Calculated properties

1. LaYO₃ in P-3m1, no. 164, (0001) plane strained biaxially by +1.2%: DFT (LDA) (remark: without LO-TO splitting) top zone-centre optical mode 555 1/cm
2. L12 LiAl₃: DFT (LDA) (remark: without LO-TO splitting) top zone-centre optical mode 380 1/cm
3. CaGa2Se4 in I-4: DFT-PBE (remark: without LO-TO splitting) top zone-centre optical mode 257 1/cm
4. MgSiO₃ in Imm2, no. 44, initial symmetry: Cm (No. 8): DFT-PBEsol (remark: without LO-TO splitting) top zone-centre optical mode 878 1/cm; vs experimental value: MgSiO3 (R-3): highest zone-centre phonon 802 cm⁻¹ (powder, 293 K, Raman spectroscopy)
5. anti-NiAs-type NbN, +2.4% axial strain along [0001] at fixed cross-section: PET-MAD-S 1.6 (machine-learned potential) (remark: without LO-TO splitting) top zone-centre optical mode 603 1/cm
6. Ga₂TeSe in P-6m2, no. 187: PET-OMat-S+D3(BJ) (machine-learned potential) (remark: without LO-TO splitting) top zone-centre optical mode 288 1/cm
7. CdGa2S4 in Fd-3m: DFT (LDA) (remark: without LO-TO splitting) top zone-centre optical mode 401 1/cm; vs experimental value: CdGa2S4 (I-4): highest zone-centre phonon 363 cm⁻¹ (single crystal, room-temperature Raman)
8. LiScO₂ in P4₁2₁2, no. 92: DFT-PBEsol (remark: without LO-TO splitting) top zone-centre optical mode 693 1/cm
9. Al₂AsSb in P-4m2, no. 115, under uniaxial strain of +2% in the [110] direction: DFT-PBEsol (remark: without LO-TO splitting) top zone-centre optical mode 352 1/cm
10. InGa₇Se₇S in P3m1, no. 156: SevenNet-0+D3(BJ) (machine-learned potential) (remark: without LO-TO splitting) top zone-centre optical mode 297 1/cm
11. Al₄PAs₂Sb in Pmm2, no. 25, (001) plane strained biaxially by +1%: DFT-PBEsol (remark: without LO-TO splitting) top zone-centre optical mode 409 1/cm
12. MgZnSn₂Sb₄ in I-4, no. 82: MACE-MPA-0 (machine-learned potential) (remark: without LO-TO splitting) top zone-centre optical mode 257 1/cm